DFT results

Sr2ZrSnO6 (Pmm2)
functional: SevenNet-l3i5 (machine-learned potential)
atomic volume: 14.4 Å³ per atom

Zn3SSe2 (I-4m2)
functional: MACE-MPA-0 (machine-learned potential)
atomic volume: 22.5 Å³ per atom

B5P3Sb2 (R3m)
functional: r²SCAN
atomic volume: 14.2 Å³ per atom

zinc telluride (ZnTe) (P6222)
functional: LDA+U+SOC
atomic volume: 24.5 Å³ per atom
expt.: ZnTe (F-43m): volume 28.22 Å³/atom (diffraction)

In2GaAlSb4 (Pmm2), +3% uniaxial strain along [010]
functional: PET-MAD-S 1.6 (machine-learned potential)
atomic volume: 32.5 Å³ per atom

trihafnium tetranitride (Hf3N4) (I-43d), +0.8% biaxial strain in the (001) plane
functional: GGA-PBEsol
atomic volume: 15.1 Å³ per atom

cubic perovskite potassium trifluorocobaltate(II)
functional: GGA-PBEsol
remark: not the ground state
atomic volume: 13.1 Å³ per atom
expt.: volume 13.49 Å³/atom (diffraction)

HfWMo2N4 (P3m1), at 5 GPa
functional: r²SCAN
atomic volume: 10.3 Å³ per atom

W2MoO6 (P3m1)
functional: rVV10
atomic volume: 11.6 Å³ per atom

HfVN2 (P-6m2)
functional: PET-OMat-S (machine-learned potential)
atomic volume: 10.1 Å³ per atom

wurtzite indium monoarsenide
functional: GGA-PBEsol
atomic volume: 28.2 Å³ per atom
expt.: InAs (F-43m): volume 27.79 Å³/atom (diffraction)

barium diiodide (BaI2) (Pnma)
functional: r²SCAN
atomic volume: 43.2 Å³ per atom
expt.: volume 42.18 Å³/atom (diffraction)

copper indium oxide (CuInO2) (P4mm), at 8 GPa
functional: GGA-PBE
atomic volume: 11.6 Å³ per atom
expt.: CuInO2 (R-3m) at ambient pressure: volume 13.60 Å³/atom (diffraction)

Sb2S3 (R-3m), +2.4% biaxial strain in the (0001) plane
functional: r2SCAN+D3(BJ)
atomic volume: 24.7 Å³ per atom
expt.: unstrained Sb2S3 (Pnma): volume 24.16 Å³/atom (diffraction)

hexagonal caesium magnesium chloride, -0.75% uniaxial strain along [0001]
functional: GGA-PBE
atomic volume: 29.9 Å³ per atom

RuCuAl4 (P4/mmm)
functional: PET-OMAD-S (machine-learned potential)
atomic volume: 16.3 Å³ per atom

Au2PbPBi (Amm2)
functional: GGA-PBEsol
atomic volume: 27.2 Å³ per atom

Ga4Te2SeS (P3m1), -2.4% biaxial strain in the (0001) plane
functional: DFT-LDA
atomic volume: 25.0 Å³ per atom

titanium digermanide (TiGe2) (Immm)
functional: PET-MAD-S 1.6 (machine-learned potential)
remark: doubtful: it relaxed to a cell whose proportions differ from the given one's by over 8%
atomic volume: 15.9 Å³ per atom
expt.: TiGe2 (Fddd): volume 15.97 Å³/atom (diffraction)

ZrPtGe (F-43m), at 4 GPa
functional: DFT-LDA
atomic volume: 18.3 Å³ per atom
expt.: ZrPtGe (Pnma) at ambient pressure: volume 16.91 Å³/atom (295 K, diffraction)

Ru3Cu (Pmm2)
functional: PET-OMAD-S (machine-learned potential)
atomic volume: 12.9 Å³ per atom

YSc5GaN7 (Cm)
functional: PET-OMAD-S+D3(BJ) (machine-learned potential)
atomic volume: 11.1 Å³ per atom

Si4CGe3 (Amm2), +0.8% uniaxial strain along [010]
functional: GFN1-xTB (tight binding)
atomic volume: 19.7 Å³ per atom

GeBi4Te7 (P-3m1)
functional: rev-vdW-DF2
atomic volume: 33.3 Å³ per atom